DFT results

tetragonal carbon dioxide (CO$_2$) in P4$_2$/mnm, no. 136 (at a pressure of 1 GPa) was studied in DFT-LDA, where its lowest zone-centre optic mode frequency (negative when imaginary) equals 132.9 cm-1.
Within DFT (PBEsol), La4Cd4SiGe3 in C2 is found to have a B$_0$ of 71 GPa.
Within DFT-LDA, 1T-Sc$_2$CCl$_2$ is found to have an elastic constant C$_{33}$ of 48.73 GPa, an elastic constant C$_{44}$ of 8.76 GPa and a ν (Hill average) of 0.259.
monoclinic C$_6$F$_4$Br$_2$ in P2$_1$/c, no. 14 (same cell size and shape as C$_6$F$_4$I$_2$) was studied in HSE06+D3(BJ) (remark: doubtful), where its directional harmonic mean hole mass ⟨1/m$_h$*⟩⁻¹ equals 2.956 mₑ.
Within HSE12, VAu5As in P4/mmm (remark: not the ground state; doubtful: the cell isn't fully relaxed) is found to have a theoretical E$_g$ of 0.00 eV.
triclinic C$_{23}$H$_{11}$F$_5$O$_2$S$_2$ in P$\bar{1}$, no. 2 was studied in rVV10 (remark: without LO-TO splitting), where its highest Γ-point phonon frequency equals 3180 cm-1.
Within r2SCAN meta-GGA, rhombohedral CrMnF$_6$ in R$\bar{3}$, no. 148 (same cell size and shape as CdCrF$_6$) (remark: doubtful) is found to have a theoretical E$_g$ of 0.00 eV.
Within rev-vdW-DF2, trigonal HfTa$_2$S$_2$Se$_4$ in P3m1, no. 156 (at a pressure of 4 GPa) is found to have a mean atomic volume of 20.8 Å^3/atom.
Within HSE06 hybrid DFT, cubic BiRhSe in P2$_1$3, no. 198 (under biaxial strain of +3% in the (111) plane, other dimensions fixed) is found to have an average nearest-neighbour interatomic distance of 2.633 Å, a d$_{min}$(Se–first shell) of 2.580 Å and a maximum first-shell Se–neighbour separation r$_{max}$ of 2.771 Å.
MgScAl6 in P4/mmm (+1% biaxial strain in the (001) plane, other dimensions held) was studied in revTPSS, where its DOS within ~0.2 eV of E$_F$ equals 0.423 states/eV per atom, its energy difference ΔE with respect to the unstrained lattice equals 1.910 meV/atom and its average in-plane normal stress (+ tensile, − compressive) equals 1.909 GPa.
Within DFT (PBEsol), tetragonal Al$_4$Ni$_2$RuMn in P4/mmm, no. 123 is found to have a theoretical density of 6.409 g/cm^3, an average nearest-neighbour interatomic distance of 2.507 Å, a unit-cell parameter a of 4.104 Å, a lattice parameter c of 5.866 Å and an average distance from the Ru site to its 8 nearest neighbors of 2.554 Å.
tetragonal TaPb$_2$ScO$_6$ in P4/mcc, no. 124 was studied in DD-r²SCANH, where its theoretical E$_g$ equals 3.49 eV.
Within HISS, LaMnSbO6 in P312 (+2% biaxial strain in the (0001) plane, other dimensions held) is found to have a largest single-site spin moment (m$_{max}$) of 2.857 μB.
Within r2SCAN meta-GGA, tetragonal Ni$_5$VAs in P4/mmm, no. 123 is found to have a magnetization M of 0.19 μ_B/atom.
SrRuO3 in I4/mcm (at 3 GPa) was studied in r2SCAN meta-GGA, where its DOS within ~0.2 eV of E$_F$ equals 0.240 states/eV per atom, its spin polarization near the Fermi level equals -89.18 % and its largest single-site spin moment (m$_{max}$) equals 1.423 μB. Experimentally, SrRuO3 (Pnma) at ambient pressure has an ordered moment of 1.4 μB (for Ru, neutron powder diffraction).
monoclinic Pt$_2$Ag$_3$NiIr in Cm, no. 8 (same cell size and shape as IrNiCu$_2$Ag$_3$) was studied in PBEsol+DMFT, where its theoretical E$_g$ equals 0.00 eV.